First-principles data

AgZnF3 (space group No. 63)
functional: HSE06
computed lowest direct bandgap: 3.80 eV
computed electronic band gap E_g with SOC included: 3.43 eV
computed minimum vertical band gap in the presence of SOC: 3.67 eV

PdAuAl4 (space group No. 123)
functional: r²SCAN
mean Bader charge on palladium atoms: -3.55 e
mean Bader charge on gold atoms: -3.48 e
mean Bader charge on aluminum atoms: 1.76 e

low-temperature argyrodite Li6AsS5I
functional: r²SCAN
splitting of the top two valence bands: 0.00 eV

C18H15Cl3CoN2 (space group No. 2)
functional: r2SCAN+rVV10
energy above the convex hull: 171 meV/atom
cohesive energy: 5.08 eV/atom
density: 1.71 g/cm^3

FeRhPtCu (space group No. 216)
functional: r²SCAN
magnetic moment: 1.1 μB per atom

CaYAgSe2S (space group No. 63)
functional: r²SCAN
average volume per atom: 23 Å3/atom

NaRu2O4 (space group Pnma)
functional: r²SCAN
bulk modulus: 174 GPa

K2TiSnO4 (space group Pmmn)
functional: r²SCAN
electron occupation of the 3p subshell per potassium atom: 6.0
VBM-referenced center of mass of the occupied K 3p partial DOS: -12.94 eV
electron occupation of the 3d subshell per titanium atom: 2.1
VBM-referenced center of mass of the occupied Ti 3d partial DOS: -3.27 eV
electron occupation of the 5s subshell per tin atom: 1.4
VBM-referenced center of mass of the occupied Sn 5s partial DOS: -4.24 eV

Ca2Pd2ZnGa (space group No. 72)
functional: r²SCAN
electron occupation of the 4d subshell per palladium atom: 9.5
centre of gravity of the occupied Pd 4d states with respect to the Fermi energy: -3.24 eV
electron occupation of the 3d subshell per zinc atom: 10
centre of gravity of the occupied Zn 3d states with respect to the Fermi energy: -7.40 eV
electron occupation of the 4s subshell per gallium atom: 1.4
centre of gravity of the occupied Ga 4s states with respect to the Fermi energy: -6.31 eV

Lu2NiTiO6 (space group No. 148)
functional: r2SCAN+U
energy offset ΔE to the next same-spin valence band: 0.12 eV

Mn2Cr(PO4)3 (space group No. 15)
functional: r2SCAN+U
magnetic moment: 0.2 μB per atom

Hf5TaRu6 (space group No. 71)
functional: r²SCAN
Hf 5d PDOS at E_F (states/eV/Hf atom): 0.22
Ta 5d PDOS at E_F (states/eV/Ta atom): 0.41
Ru 4d PDOS at E_F (states/eV/Ru atom): 0.38

C6H5N3O3 (space group No. 14)
functional: r2SCAN+rVV10
average volume per atom: 10 Å3/atom
measured: volume 11.00 Å³/atom (298 K, diffraction)

K2Zn2MnS4 (space group No. 12)
functional: r2SCAN shifted to the HSE06 gap
zero-frequency electronic refractive index: 2.13
high-frequency dielectric constant ε_∞: 4.55
n(589 nm): 2.21
static electronic birefringence: 0.075
birefringence at 589 nm: 0.091
E_onset (direct absorption, α = 1/μm): 3.61 eV

K3Ra2AmO6 (space group C2/m)
functional: r²SCAN
Am–O nearest-neighbor distance: 2.17 angstrom
K–O nearest-neighbor distance: 2.68 angstrom
Ra–O nearest-neighbor distance: 2.75 angstrom

Ta3C2As (space group P63/mmc)
functional: r²SCAN
width of the photon-energy range with hyperbolic dispersion: 0.00 eV
average interband ε₂ between 800 and 2500 nm: 55

BaHfRuO6 (space group No. 149)
functional: r²SCAN
shear modulus: 27.9 GPa
modulus of elasticity in tension: 75.7 GPa
Poisson ratio (ν): 0.36
density: 6.04 g/cm^3
K: 78.5 GPa
universal elastic anisotropy index: 2.7

LaPtP (space group No. 109)
functional: r²SCAN
density of states at the Fermi level: 0.41 per eV per atom

GdRuIrGe2 (space group No. 119)
functional: r²SCAN
computed band gap: 0.0 eV

Rb2N2Te (space group C2/c)
functional: r2SCAN+rVV10
electron occupation of the 4p subshell per rubidium atom: 6.0
VBM-referenced center of mass of the occupied Rb 4p partial DOS: -10.94 eV
electron occupation of the 2p subshell per nitrogen atom: 3.1
VBM-referenced center of mass of the occupied N 2p partial DOS: -7.82 eV
electron occupation of the 5s subshell per tellurium atom: 1.8
VBM-referenced center of mass of the occupied Te 5s partial DOS: -8.65 eV

Mn2Co4GaGe (space group No. 166)
functional: r²SCAN
logarithmic volume derivative of the magnetic moment: 0.57
K: 202 GPa

cerium thioborate (space group No. 33)
functional: HSE06
computed lowest direct bandgap: 3.34 eV

CeNi5Si2 (space group No. 71)
functional: r²SCAN
electron occupation of the 5d subshell per cerium atom: 2.6
centre of gravity of the occupied Ce 5d states with respect to the Fermi energy: -2.89 eV
electron occupation of the 4f subshell per cerium atom: 1.1
centre of gravity of the occupied Ce 4f states with respect to the Fermi energy: -0.66 eV
electron occupation of the 3d subshell per nickel atom: 8.9
centre of gravity of the occupied Ni 3d states with respect to the Fermi energy: -2.28 eV

pyrite-type SnN2
functional: r²SCAN
nearest-neighbour N–N distance: 1.48 angstrom
Sn–N nearest-neighbor distance: 2.20 angstrom